- triclinic W₆VO₁₂ (P1, No. 1): DFT-r2SCAN shear modulus of elasticity 65 GPa, Young's modulus of elasticity 162 GPa
- cubic CdBi₂Se₄ (Fd3̄m, No. 227): DFT-r2SCAN shear modulus of elasticity 14 GPa, Young's modulus of elasticity 40 GPa
- SnO2 (Pbcn): DFT-r2SCAN shear modulus of elasticity 96 GPa, Young's modulus of elasticity 248 GPa [measured: SnO2 (P42/mnm): shear modulus = 101.8 GPa (single crystal, average of measured elastic constants), Young's modulus = 230 GPa (typical, dense ceramic)]
- orthorhombic Bi₅PbBa₄ (Pmmm, No. 47): r²SCAN+rVV10 shear modulus of elasticity 19 GPa, Young's modulus of elasticity 48 GPa
- cubic Cs₂ScReC₆N₆ (Fm3̄m, No. 225): r²SCAN+rVV10 shear modulus of elasticity 19 GPa, Young's modulus of elasticity 52 GPa
- hexagonal BaCsSb (P6₃/mmc, No. 194): DFT-r2SCAN shear modulus of elasticity 15 GPa, Young's modulus of elasticity 38 GPa
- monoclinic NaGeNbO₅ (Cc, No. 9): r²SCAN+rVV10 shear modulus of elasticity 45 GPa, Young's modulus of elasticity 115 GPa
- tetragonal ZrCdTl₂Se₄ (I4̄2m, No. 121): r²SCAN+rVV10 shear modulus of elasticity 11.6 GPa, Young's modulus of elasticity 31 GPa
- Pr4Zn3Si5 (P-6m2): DFT-r2SCAN shear modulus of elasticity 69 GPa
- rhombohedral RuCo₂VTaTiCaSb₄ (R3m, No. 160): DFT-r2SCAN shear modulus of elasticity 57 GPa, Young's modulus of elasticity 146 GPa
- rhombohedral Ti₉Mg₇N₁₆ (R3̄m, No. 166): DFT-r2SCAN shear modulus of elasticity 181 GPa, Young's modulus of elasticity 430 GPa
- orthorhombic V₂Ni₂MgO₈ (Cmce, No. 64): DFT-r2SCAN shear modulus of elasticity 72 GPa, Young's modulus of elasticity 185 GPa
- orthorhombic V₂O₃F (Pmma, No. 51): r²SCAN+U shear modulus of elasticity 90 GPa, Young's modulus of elasticity 230 GPa
- SmAcBe2O5 (C2): DFT-r2SCAN shear modulus of elasticity 80 GPa, Young's modulus of elasticity 203 GPa
- trigonal Ca₆CBi₂ (P3̄m1, No. 164): DFT-r2SCAN shear modulus of elasticity 15 GPa, Young's modulus of elasticity 40 GPa
- Bi3Sb4 (R-3m): r²SCAN+D4 shear modulus of elasticity 25 GPa, Young's modulus of elasticity 65 GPa
- monoclinic GaHg₂Te₃I (Cm, No. 8): r²SCAN+rVV10 shear modulus of elasticity 10 GPa, Young's modulus of elasticity 25 GPa
- rhombohedral Ba₂K₃P (R3̄m, No. 166): DFT-r2SCAN shear modulus of elasticity 3 GPa, Young's modulus of elasticity 7 GPa
- monoclinic In₅Tl₆AuCs₈ (C2/c, No. 15): r²SCAN+rVV10 shear modulus of elasticity 8 GPa, Young's modulus of elasticity 19 GPa
- orthorhombic ZnSb₂ (Pna2₁, No. 33): DFT-r2SCAN shear modulus of elasticity 25 GPa, Young's modulus of elasticity 62 GPa
- NaAlZr6N8 (P3m1): DFT-PBEsol shear modulus of elasticity 108 GPa, Young's modulus of elasticity 272 GPa
- monoclinic TaIrNa₂O₆ (P2₁/c, No. 14): DFT-r2SCAN shear modulus of elasticity 94 GPa, Young's modulus of elasticity 232 GPa
- Lu3Ga3Mo2O12 (Ia-3d): r²SCAN+U shear modulus of elasticity 70 GPa, Young's modulus of elasticity 186 GPa
- trigonal Al₄LaSb₅ (P3m1, No. 156): DFT-r2SCAN shear modulus of elasticity 24 GPa, Young's modulus of elasticity 62 GPa
- rhombohedral Ga₉Cu₃₇Si₆ (R3m, No. 160): DFT-PBEsol shear modulus of elasticity 62 GPa, Young's modulus of elasticity 164 GPa
- triclinic SnSiO₄ (P1̄, No. 2): DFT-r2SCAN shear modulus of elasticity 65 GPa, Young's modulus of elasticity 160 GPa
- orthorhombic MoZrGe (Cmce, No. 64): DFT-r2SCAN shear modulus of elasticity 58 GPa, Young's modulus of elasticity 155 GPa
- triclinic Cu₃K₅O₄ (P1̄, No. 2): r²SCAN+U shear modulus of elasticity 12 GPa, Young's modulus of elasticity 32 GPa
- trigonal Ta₂Ni₁₂Mg₇Li₆O₂₇ (P3̄m1, No. 164): r²SCAN+U shear modulus of elasticity 101 GPa, Young's modulus of elasticity 252 GPa
- tetragonal BiNi₂HfCaSb (P4̄m2, No. 115): DFT-r2SCAN shear modulus of elasticity 60 GPa, Young's modulus of elasticity 148 GPa
- triclinic mercurous perrhenate (HgReO₄) (P1̄, No. 2): r²SCAN+rVV10 shear modulus of elasticity 12 GPa, Young's modulus of elasticity 32 GPa
- TiSiAs (P4/nmm): DFT-r2SCAN shear modulus of elasticity 100 GPa, Young's modulus of elasticity 241 GPa